Calculated properties

Sc2GeSe4 (C2/m) / DFT-HSE06 / calculated minimum direct band gap 1.58 eV
RbTlGeS3 (C2/m) / DFT-HSE06 / calculated minimum direct band gap 2.96 eV
Gd2ICl5 (Pm) / DFT-HSE06 / calculated minimum direct band gap 3.55 eV
Tl$_2$GeTe$_5$ (No. 127) / DFT-HSE06 / calculated minimum direct band gap 0.19 eV; vs lab value: band gap 0.17 eV (Seebeck curve shape)
RhSbSe (No. 198) / DFT-HSE06 / calculated minimum direct band gap 1.54 eV
Sr2YNbO6 (P21/c) / DFT-HSE06 / calculated minimum direct band gap 4.92 eV; vs lab value: band gap 3.9 eV (powder, diffuse reflectance)
CuIn3Sb2Te2 (P-4m2) / r2SCAN+rVV10 / calculated minimum direct band gap 0.13 eV
CaSn$_4$Te$_5$ (No. 71) / DFT-HSE06 / calculated minimum direct band gap 0.68 eV
Cs2HgSe2 (I4/mmm) / HSEsol / calculated minimum direct band gap 2.69 eV / calculated E$_g$ (with SOC) 2.54 eV / calculated density 4.48 g cm⁻³ / energy relative to competing phases 5 meV per atom; vs lab value: Cs2HgSe2 (Pbam): optical gap 3.0 eV (at an unstated temperature, by diffuse reflectance, on a powder)
Li2SrBr4 (Pnma) / DFT-HSE06 / calculated minimum direct band gap 5.41 eV / calculated E$_g$ (with SOC) 5.29 eV
dirubidium chromate (No. 62) / DFT-HSE06 / calculated minimum direct band gap 4.60 eV
AgMg2F5 (Cmcm) / DFT-HSE06 / calculated minimum direct band gap 4.34 eV / calculated E$_g$ (with SOC) 4.28 eV